Computed values

We ran DFT-PBEsol on Zn3Hg2MgS6 [#156] (1 GPa) and found that its cell volume per atom is 21.4 Å^3/atom.
When CdAg2GeS2Te2 [#42] is calculated with DFT-PBEsol, the cell volume per atom is 26.4 Å^3/atom.
We ran DFT-HSE06 on AgBa2O2F [#166] and found that its lowest optical-branch frequency at the BZ center (negative for an imaginary mode) is 41.24 cm-1.
We ran DFT-HSE06 on Ta2SrS5O [#8] (uniaxial strain ∥ [001]: +2%) and found that its calculated bandgap is 2.09 eV.
When SnMg2GeO6 [#146] is calculated with DFT-r2SCAN, the static dielectric constant κ is 10.3.
We ran PBE0 on M-yttrium tantalate [#15] (uniaxial strain ∥ [100]: +1%) and found that its calculated Eg (direct) is 6.707 eV, its E_strained − E_unstrained is 0.794 meV/atom and its uniaxial stress (+ tensile, − compressive) is 2.043 GPa. As measured, unstrained YTaO4 (C2/c) has a band gap of 5.0 eV (transmittance).
We ran DFT-PBEsol on Ga2BaSe2Te2 [#66] (remark: doubtful) and found that its average electronic part of the relative permittivity is 7.717 and its orientationally averaged refractive index in the long-wavelength limit is 2.778.
When V2Ti [#227] is calculated with PET-OMat-S (machine-learned potential), the enthalpy of formation is 0.07 eV atom⁻¹.
We ran MS-PBEl on AgAu3 [#65] and found that its DOS within ~0.4 eV of EF is 0.298 states/eV per atom.
When PtTi2ScN [#140] is calculated with DFT-PBEsol (remark: without LO-TO splitting), the maximum zone-center phonon frequency (no LO-TO splitting) is 563 cm-1.
We ran r²SCAN0 on C2INO [#2] (8 GPa) and found that its calculated Eg (direct) is 2.566 eV.
When Sc2CuLiS4 [#121] is calculated with DFT (LDA), the static dielectric constant κ is 9.5.
We ran DFT-r2SCAN on SnMnBr6 [#148] and found that its highest zone-center phonon frequency of the computed cell is 216.0 cm-1 and its maximum spin magnetic moment on a single atom is 4.562 Bohr magnetons.
When Zn2CaBaGe2 [#164] is calculated with DFT-PBEsol, the elastic tensor component C33 is 47.08 GPa, the elastic tensor component C44 is 38.63 GPa, the Poisson's ratio (Hill) is 0.211, the vL (polycrystal) is 4.216 km s⁻¹, the vt (polycrystal) is 2.550 km s⁻¹ and the Debye temperature from elastic constants is 293.0 K.
We ran r²SCAN+SOC on Mo3WZr2N6 [#149] and found that its DOS within ~0.4 eV of EF is 0.314 states/eV per atom.
We ran DFT-PBEsol on CuAg2Pt [#65] and found that its cell volume per atom is 15.0 Å^3/atom.